Q: What does r²SCAN give for rhombohedral Al2NP (R3m) (+1.6% [1-100] uniaxial strain, lateral dimensions fixed)?
A: The energy relative to the unstrained cell is 2.484 meV/atom and the uniaxial stress, positive in tension is 3.274 GPa.

Q: What does PET-OMat-S (machine-learned potential) give for cubic Cr2CoGa (Fm-3m)?
A: The shear modulus (Hill average) is 51.31 GPa, the Young's modulus (Hill average) is 138.9 GPa, the elastic constant C11 is 176.3 GPa, the elastic constant C12 is 149.4 GPa, the elastic constant C44 is 114.5 GPa and the Poisson's ratio (Hill average) is 0.354.

Task: estimate the GGA-PBE result for orthorhombic HfZrW3Ti3Si8 (Pmm2) (+1.2% biaxial strain parallel to (001)).
Answer: lattice constant a 3.174 Å, lattice constant b 8.172 Å, lattice constant c 9.796 Å, density 7.774 g/cm³, mean distance to the nearest neighbour 2.642 Å and shortest distance from Zr to its first shell of neighbours 2.752 Å

Task: estimate the GGA-PBEsol result for rhombohedral Bi2FeAlO6 (R3) (strained +4.5% in shear between [1-100] and [0001]).
Answer: mean distance to the nearest neighbour 1.984 Å, shortest distance from Fe to its first shell of neighbours 1.935 Å and longest distance from Fe to its first shell of neighbours 2.241 Å

Q: What does r²SCAN give for AgAl (R-3m) (+2.4% uniaxial strain along [0001])?
A: The density of states within about 0.2 eV of the Fermi level is 0.295 states/eV per atom, the mean Fermi velocity is 10.19 10⁵ m/s, the energy relative to the unstrained cell is 4.650 meV/atom and the uniaxial stress, positive in tension is 3.825 GPa.

Q: What does LDA give for monoclinic CdZn3O4 (C2/m) (constrained to the MgZn3O4 lattice)?
A: The lowest optical phonon at the zone centre (negative if imaginary) is 118.9 cm⁻¹.

Task: estimate the r²SCAN result for cubic NaAg2 (Fd-3m) (pressurized to 2.5 GPa).
Answer: theoretical band gap 0.00 eV
Experimentally, NaAg2 (Fd-3m) at ambient pressure has a band gap of 0 eV (a metal, no gap).

Q: What does BLYP give for hexagonal Co2Ge (P63/mmc) (pressurized to 4.5 GPa)?
A: The theoretical band gap is 0.00 eV.
In experiments on Co2Ge (hexagonal, P63/mmc) at ambient pressure, the band gap is 0 eV (metallic, no gap).